Benchmark for C3H10N2O3 (P21/c)

Volume
- calculated, r²SCAN+rVV10: 7.42 Å³/atom
- lab: 7.91 Å³/atom (293 K, diffraction)